## AlB3N3Sb in Cm
r2SCAN meta-GGA results
volume: 12 Å³/atom

## AuGePSe in #160
DFT (PBEsol) results
volume: 23 Å³/atom

## Pb₃ZnSeTe₃ in #8
DFT (PBEsol) results
volume: 31 Å³/atom

## TaAu₅ in #12, +1.5% biaxial strain in the (001) plane
DFT (PBEsol) results
volume: 17 Å³/atom

## SnSi₁₁ in #25
DFT-LDA results
volume: 21 Å³/atom

## Cs2TiBr6 in Fm-3m
PET-OMat-S (machine-learned potential) results
volume: 38 Å³/atom

## Ti₂RhPtPb₂ in #187
OFR2 results
volume: 18 Å³/atom

## MoPt₂ in #71, -1% uniaxial strain along [010]
OFR2 results
volume: 15 Å³/atom
observed: unstrained MoPt2 (Immm): volume 14.77 Å³/atom (diffraction)

## LuMoO₄I in #12
optB88-vdW results
volume: 19 Å³/atom

## CaZn2PBr3 in Pm
r2SCAN meta-GGA results
volume: 28 Å³/atom

## CaCuZn in #74
HSE06 hybrid DFT results
volume: 19 Å³/atom

## Ti3S3SeTe2 in P31m
vdW-DF3-opt1 results
volume: 22 Å³/atom

## RuIr₂CuAl₄ in #99
PET-OMat-S (machine-learned potential) results
volume: 14 Å³/atom

## ordered Cu₂Sn₀.₅Ge₀.₅S₃ in #8
r2SCAN+D3(BJ)-ATM results
volume: 19 Å³/atom

## Pd3PtSn4 in Pm
rMS-RPBEl results
volume: 19 Å³/atom

## WCuAl in #151
DFT (PBEsol) results
volume: 14 Å³/atom